antifluorite Li2O, +0.8% equibiaxial strain in (110) | r2SCAN+D3(BJ)-ATM | mean atomic volume: 7.9 Å³ per atom; vs lab value: unstrained Li2O (Fm-3m): volume 8.18 Å³/atom (diffraction)
W4Nb2C3Si3 (P3m1) | LDA | mean atomic volume: 12.6 Å³ per atom
hexagonal Lu4C2SbAs (P-6m2, no. 187) | PBEsol | mean atomic volume: 18.8 Å³ per atom
monoclinic Bi2InTe3SeCl (Cm, no. 8) | r2SCAN | mean atomic volume: 32.3 Å³ per atom
tetragonal YNbO4 (I41/a) | PET-OMat-S (machine-learned potential) | mean atomic volume: 12.8 Å³ per atom; vs lab value: YNbO4 (C2/c): volume 12.22 Å³/atom (diffraction)
orthorhombic HfTi2FeOs2Al6 (Imm2, no. 44) | AM05 | mean atomic volume: 14.3 Å³ per atom
rhombohedral CaAl2S4 (R-3m, no. 166) | r2SCAN+D3(BJ) | mean atomic volume: 22.0 Å³ per atom
CrAu5 (Cmmm) | PBEsol | mean atomic volume: 16.6 Å³ per atom